Computed values

tetragonal Ba3OTe2 in P4/nmm, no. 129 was studied in HSE06, where its calculated E_g^dir equals 1.36 eV. Within HSE06, triclinic Sc4Zr3O12 (scandium zirconate) in P-1, no. 2 is found to have a calculated E_g^dir of 5.87 eV. orthorhombic MgS3Zn2 in Cmc2_1, no. 36 was studied in r²SCAN, where its calculated E_g^dir equals 3.25 eV. Within PBE0, triclinic Ba3Ga4O9 in P-1, no. 2 is found to have a calculated E_g^dir of 5.49 eV, a bandgap calculated with spin–orbit coupling (SOC) of 5.42 eV, a mass density of 5.16 g/cm3 and a formation energy with respect to competing phases of -29 meV atom⁻¹. rhombohedral MnO3Zr in R3c, no. 161 was studied in HSE06, where its calculated E_g^dir equals 4.56 eV and its bandgap calculated with spin–orbit coupling (SOC) equals 4.53 eV. monoclinic MgSeO4 (magnesium selenate) in P2/c, no. 13 (NM calculation) was studied in r2SCAN+rVV10, where its calculated E_g^dir equals 2.23 eV. Within HSE06, tetragonal ordered Ba0.8Sr0.2O in I4/m, no. 87 is found to have a calculated E_g^dir of 3.47 eV, a bandgap calculated with spin–orbit coupling (SOC) of 3.43 eV, a mass density of 5.85 g/cm3 and a formation energy with respect to competing phases of 14 meV atom⁻¹. Within HSE06, monoclinic CaF4Mg in C2/c, no. 15 is found to have a calculated E_g^dir of 9.33 eV. Within HSE06+D3, monoclinic As2O12S3 in P2_1/c, no. 14 is found to have a calculated E_g^dir of 6.61 eV, a mass density of 3.10 g/cm3 and a formation energy with respect to competing phases of -17 meV atom⁻¹. tetragonal As4CdMgSi2 in I-4, no. 82 was studied in HSE06, where its calculated E_g^dir equals 1.87 eV. tetragonal ordered In0.5Ga0.5N in I-42d, no. 122 was studied in r2SCANh, where its calculated E_g^dir equals 1.43 eV, its bandgap calculated with spin–orbit coupling (SOC) equals 1.43 eV, its mass density equals 6.68 g/cm3 and its formation energy with respect to competing phases equals 35 meV atom⁻¹. Experimentally, In0.5Ga0.5N (alloy, wurtzite, P63mc) has a band gap of 1.75 eV (film, 295 K, optical absorption). tetragonal In2P4SnZn in I-4, no. 82 was studied in HSE06, where its calculated E_g^dir equals 1.51 eV.